Calculated properties

Compound  Space group  System  Theory  Remark  Result  measured
Mn3NSn  R-3m  (0001)-plane biaxial strain: +1.5%, cell clamped out of plane  LAK  -  net magnetization 0.0 μB/atom  unstrained Mn3NSn (perovskite, Pm-3m): saturation moment per atom 0.396 μB (ferromagnetic, per Mn atom)
AsB2GaN2  P3m1  same cell size and shape as GaB2N2P  PBE  -  electronic density of states near the Fermi level (within about 0.2 eV) 0.046 states/eV per atom  -
O6Pb2SnZr  R3m  -  LDA  -  lowest zone-center optical phonon frequency (negative if imaginary) -106.1 cm^-1  -
trigonal antimony triiodide  -  biaxially strained by +2% in the (0001) plane  PBE+D3(BJ)  -  a 7.535 Å; length of lattice vector c 20.22 Å; density 5.036 g/cc; nearest-neighbor distance averaged over all atoms 3.019 Å; distance from antimony to the closest atom in its first coordination shell 3.019 Å; longest Sb–neighbour distance in the first coordination sphere 3.067 Å  unstrained SbI3 (hexagonal, R-3): density 4.917 g/cm³ (290 K); unstrained SbI3 (rhombohedral, R-3): a = 7.505, c = 20.966 Å (300 K, hexagonal setting, synchrotron powder XRD)
face-centered cubic lead  -  -  PBEsol+SOC  -  electronic density of states near the Fermi level (within about 0.2 eV) 0.531 states/eV per atom; average vF 12.88 10⁵ m/s  -
Fe5Co4Pd  P4/m  -2.4% uniaxial strain along [110]  EAM (force field)  -  mean atomic volume 12 Å3/atom  -
CoNi2Si6  P-3m1  -2.4% uniaxial strain along [0001]  PBEsol  -  electronic density of states near the Fermi level (within about 0.2 eV) 0.171 states/eV per atom; tension-positive uniaxial stress -8.078 GPa  -
GaAl2F9  P4/mmm  -0.5% uniaxial strain along [110]  vdW-DF-C09  -  theoretical direct band gap 5.674 eV  -
SSeW  P-6m2  -  PBE+D3(BJ)  doubtful  direction-averaged optical dielectric constant 12.55; orientationally averaged refractive index in the long-wavelength limit 3.542  -
Na2MgC2O6  R-3  at 7.5 GPa  PBE  without LO-TO splitting  highest phonon wavenumber at q = 0 (without LO–TO splitting) 1448 cm^-1  -
AgAl3  Pm-3m  -  EAM (force field)  -  mean atomic volume 17 Å3/atom  -
CoPt2Cu  I-4m2  -  PBEsol  -  Drude plasma frequency for light polarized along c 4.085 eV; direction-averaged resistivity scaling figure of merit (ρ0λ) 8.522 10⁻¹⁶ Ω m²; ρλ figure of merit for basal-plane transport 7.539 10⁻¹⁶ Ω m²; ρ0 × λ (∥ c) 11.53 10⁻¹⁶ Ω m²  -
FeNiC2O6  R-3  -  PET-OMat-S (machine-learned potential)  not the ground state  lowest zone-center optical phonon frequency (negative if imaginary) 191.5 cm^-1  -
Co8Mo3Ti  P-4m2  biaxially strained by +2% in the (001) plane  PBEsol  -  a 4.716 Å; length of lattice vector c 6.414 Å; density 9.396 g/cc; nearest-neighbor distance averaged over all atoms 2.419 Å; distance from cobalt to the closest atom in its first coordination shell 2.303 Å; longest Co–neighbour distance in the first coordination sphere 2.361 Å  -
Hg7SSeTe5  Cm  biaxially strained by -0.75% in the (001) plane  SCAN  -  mean atomic volume 32 Å3/atom  -
ZrSSe  P-3m1  -  PBE+D3(BJ)  -  density 4.859 g/cc; nearest-neighbor distance averaged over all atoms 2.621 Å; a 3.683 Å; length of lattice vector c 11.77 Å; avg. NN distance at the Zr site (6 neighbors) 2.621 Å  -